| crystal | space group | case | measured | functional | remark | calculated electronic band gap [eV] |
|---|---|---|---|---|---|---|
| Au₂Br₃Cl | Pm, no. 6 | at 8 GPa | - | HISS | doubtful: the run may have ended in a false, metastable or unconverged electronic or spin state | 0.00 |
| SnPt | P6₃/mmc, no. 194 | on the lattice of TiSn | unstrained SnPt (B8_1, P63/mmc): band gap = 0 eV (a metal, no gap) | r2SCAN meta-GGA | - | 0.00 |
| Ga2Te5 | I4/m | +2.25% uniaxial strain along [100] | Ga2Te5 (I4/m): smallest direct gap = 1.36 eV (film, optical absorption corrected for scattering) | HSE12 | - | 1.89 |
| Cu₅Ta | Cmmm, no. 65 | - | - | WC | - | 0.00 |
| Ti₃S₂Se₄ | P3m1, no. 156 | - | - | LDA (VWN) | - | 0.00 |
| Al₂Ga₃LuP₆ | P3m1, no. 156 | - | - | DD-r²SCANH | - | 1.90 |
| Al₄As₃Sb | Pmm2, no. 25 | at 6 GPa | - | DSH | - | 1.38 |
| Mg6Ga3Si2Ge | C2 | -1.6% biaxial strain in the (001) plane | - | HISS | - | 0.00 |